Compound  Space group  System  Method  Remark  Atomic volume [A^3/atom]  experimental value
Ni2Cu2Co  I4mm  -  PET-OMat-S (machine-learned potential)  -  11.2  -
Zr4N3  Cmmm  -  DFT (PBEsol)  -  13.5  -
NbMoSe4  P-3m1  -0.75% uniaxial strain along [11-20]  rev-vdW-DF2  -  21.1  -
SnAu4Li  F-43m  -  DFT (PBEsol)  -  19.2  -
manganese(IV) oxide  Pnnm  -  DFT (r2SCAN)  -  9.2  MnO2 (P42/mnm): volume 9.24 Å³/atom (diffraction)
SnGe2SSe5  Cm  -  r²SCAN+D3(BJ)  -  23.6  -
Ni2In-type calcium dihydride  P6_3/mmc  initial space group Cmcm  hybrid DFT (HSE06)  -  11.2  CaH2 (Pnma): volume 12.25 Å³/atom (150 K, diffraction)
RhFeBaO6  P312  under 4.5 GPa pressure  DFT (PBEsol)  doubtful  13.1  -
Ti3Si  Fm-3m  -  revTPSS  -  15.2  -
Zr4SiN5  R-3m  -  DFT (PBEsol)  -  11.0  -
rock-salt vanadium(III) nitride  -  under 16 GPa pressure  r²SCAN-L  -  8.3  VN (Fm-3m) at ambient pressure: volume 8.77 Å³/atom (diffraction)
C2HgN2Se2  C2/m  -  HSE06+D3  -  23.1  -
CoMo2Nb3  Cmmm  -  DFT (PBEsol)  -  15.5  -
Ti2Sr2As2OF2  I4/mmm  -  SevenNet-0 (machine-learned potential)  -  18.3  -
IrCoV2Si2  P-4m2  uniaxial strain ∥ [110]: +1%  hybrid DFT (HSE06)  -  14.1  -
YSbO4  I4_1/amd  -  MACE-MPA-0 (machine-learned potential)  -  15.2  -
Ga2Ir3Sr  P6/mmm  -  PET-OMAD-S (machine-learned potential)  -  17.4  -
SnNi3  Fm-3m  -  DFT (r2SCAN)  -  12.6  volume 13.37 Å³/atom (diffraction)
Al4Co5  I4/mmm  (001) biaxial strain, ε = -3%  MEAM (force field)  -  12.1  -
Hg2PbTe3  P-3m1  under 3 GPa pressure  hybrid DFT (HSE06)  -  28.4  -
HgSb2SeSCl2  Cm  (100) biaxial strain, ε = -1%  DFT (PBEsol)  -  26.4  -
Mg3STe2  P3m1  -  DFT (PBEsol)  -  29.4  -
Fe4CoMn3  P4/mmm  -  PET-OMat-S (machine-learned potential)  -  11.0  -
RuZr2Ge2  P4/mbm  uniaxial strain ∥ [110]: -1%  HSEsol  -  16.8  -